According to DFT (r2SCAN), LaRbSSe (R3m) has a reciprocal of the direction-averaged inverse hole effective mass of 0.795 m_e.

At the DFT (r2SCAN) level, BiNaO$_6$Sc$_2$ (R3) (remark: doubtful) shows a reciprocal of the direction-averaged inverse hole effective mass of 4.949 m_e.

At the OFR2 level, aluminum monotelluride (Fm$\bar{3}$m) shows a volume of 24.3 A^3/atom.

At the DFT (r2SCAN) level, IMgNSr (P$\bar{3}$m1) (remark: without LO-TO splitting) shows a highest-frequency Γ mode without LO–TO splitting of 473 1/cm.

According to DFT-PBEsol, KLuSe$_2$ (P$\bar{3}$m1) ((10$\bar{1}$0) in-plane biaxial strain of -2%) has a lowest ω$_{opt}$(Γ) (< 0 if imaginary) of 85.65 1/cm, a direction-averaged optical dielectric constant of 5.828 and a mean long-wavelength refractive index of 2.414.

At the DFT-PBEsol level, Ca$_6$O$_8$Sn (Fm$\bar{3}$m) shows a lowest ω$_{opt}$(Γ) (< 0 if imaginary) of 125.2 1/cm, a direction-averaged optical dielectric constant of 3.629, a direction-averaged lattice contribution to the thermal conductivity at 300 K of 8.029 W m-1 K-1, a mean phonon thermal conductivity κ$_{ph}$ at 300 K, excluding phonon-isotope scattering of 8.124 W m-1 K-1, a mean long-wavelength refractive index of 1.905 and a n$_e$ − n$_o$ of 0.000.

At the r2SCAN+D3(BJ)-ATM level, PtY$_3$Zn$_2$ (P$\bar{3}$m1) shows a D(E) averaged from about 0.2 eV below to about 0.2 eV above E$_F$ of 0.545 states/eV per atom.

According to BEEF-vdW, CuInNi$_2$ (I$\bar{4}$m2) has a volume of 13.7 A^3/atom.

According to hybrid DFT (HSE06), Ba2BeN2 (I4/mmm) has a unit-cell parameter a of 4.091 Å, a c of 12.12 Å, a mass density of 5.102 g/cm3, an avg. NN distance r$_{NN}$ of 2.001 Å and an average distance d$_{avg}$ from Ba to the 5 nearest atoms of 2.864 Å.

At the vdW-DF-cx level, Au2Pd3In (P-6m2) shows a D(E) averaged from about 0.2 eV below to about 0.2 eV above E$_F$ of 1.264 states/eV per atom.

At the DFT (r2SCAN) level, Na2HgSiTe4 (I-42m) shows a calculated E$_{gap}$ of 0.61 eV.

At the RPA@r2SCAN level, AlInSc$_2$ (Fm$\bar{3}$m) shows a formation enthalpy of -0.42 eV per atom.

At the PET-MAD-S 1.6 (machine-learned potential) level, Al4NPAs2 (Amm2) shows a Θ$_D$ (elastic) of 478.8 K.

According to DFT (r2SCAN), Au$_2$Cu$_3$ (I4/mmm) has a D(E) averaged from about 0.2 eV below to about 0.2 eV above E$_F$ of 0.279 states/eV per atom.

According to DFT-PBEsol, Be4CdZn3Te8 (P3m1) has a volume of 25.6 A^3/atom.

At the BLYP level, BaS$_3$Sr$_2$ (Immm) shows a formation enthalpy of -2.29 eV per atom.

According to PET-MAD-S 1.6 (machine-learned potential), AlB4N5 (I-4m2) (+2% uniaxial strain along [110]) has a direction-averaged lattice contribution to the thermal conductivity at 300 K of 247.7 W m-1 K-1, a lattice contribution to the thermal conductivity normal to the c axis at 300 K of 305.7 W m-1 K-1 and a mean phonon thermal conductivity κ$_{ph}$ at 300 K, excluding phonon-isotope scattering of 292.1 W m-1 K-1.

At the PBEsol+SOC level, yttrium pyrogermanate (C2/m) shows a volume of 14.0 A^3/atom. Experimentally, Y2Ge2O7 (P43212) has a volume of 13.01 Å³/atom (295 K, diffraction).

According to DFT (r2SCAN), Cd$_2$Ga$_2$O$_5$ (R3m) has a volume of 12.5 A^3/atom.

According to rVV10, Ga$_2$Li$_2$S$_3$Se (R3m) has a volume of 20.7 A^3/atom.

According to DFT-PBEsol, CsK3Zn2Se4 (Cm) has a static k value of 9.4.

According to DFT-PBEsol, InO$_6$SbSr$_2$ (C2/m) has a static k value of 18.2. In experiments on InO6SbSr2 (cubic), the static permittivity is 11 (at 1 MHz).

According to hybrid DFT (HSE06), Ba$_2$LaO$_6$Ru (R$\bar{3}$) (under uniaxial strain of +2% in the [0001] direction) (remark: not the ground state) has a unit-cell parameter a of 6.019 Å, a c of 14.93 Å, a mass density of 6.493 g/cm3, an avg. NN distance r$_{NN}$ of 2.154 Å, a smallest first-neighbour distance of lanthanum of 2.354 Å and a maximum distance from La to its first-shell neighbors of 2.354 Å.

According to AM05, As$_3$BiIn$_4$ (P$\bar{4}$3m) (remark: without LO-TO splitting) has a highest-frequency Γ mode without LO–TO splitting of 194 1/cm.